Simulation summary

We ran DFT-PBE on tetragonal Sr3HfSn2O9 [P4/mmm] and found that its me* is 0.26 m_e.

When monoclinic ordered Hf0.5Zr0.5O2 [P21/m] ((010) biaxial strain, ε∥ = -1.5%, ε⊥ = 0) is calculated with WC (remark: doubtful: the differences between the cells may be largely numerical noise or rounding), the me* is 0.82 m_e.

We ran DFT-PBEsol on monoclinic Mg2GeO2Se2 [Cm] (uniaxial [010] strain of -3%) and found that its me* is 0.28 m_e.

We ran DFT-PBEsol on monoclinic ordered Hf0.5Ti0.5S2 [Pc] (remark: doubtful) and found that its me* is 2.42 m_e.

When trigonal ordered Sn0.5Ge0.5S2 [P-3m1] is calculated with DFT (LDA), the me* is 0.35 m_e.

When paraelectric LiNbO3 [R-3c] (under 4 GPa pressure) is calculated with DFT-PBEsol, the me* is 0.59 m_e.

We ran DFT-PBEsol on orthorhombic Hf3GeO8 [Cmmm] (remark: doubtful) and found that its me* is 0.74 m_e.

When RbLiF2 [C2/c] (+2% uniaxial strain along [100]) is calculated with DFT-PBE, the me* is 0.54 m_e.

When tetragonal ordered PbZr0.5Ti0.5O3 [P4/mmm] is calculated with DFT-r2SCAN (remark: doubtful), the me* is 0.82 m_e.

We ran DFT-PBE on CdMnTe2 [Cm] (+3% uniaxial strain along [100]) and found that its me* is 0.14 m_e.

We ran DFT (LDA) on cubic Cs2CuBiF6 [Fm-3m] and found that its me* is 0.93 m_e.

When tetragonal SrTiO3 [I4/mcm] (in the unit cell of SrZrO3) is calculated with DFT-r2SCAN (remark: doubtful), the me* is 0.72 m_e. As measured, unstrained SrTiO3 (I4/mcm) has an electron mass of 1.5 m_e (single crystal, quantum oscillations).